Benchmark for C4H6CoN14 (P-1)

Volume. Calculations give 9.91 Å³/atom with r²SCAN+rVV10. In the lab it is 10.45 Å³/atom (293 K, diffraction).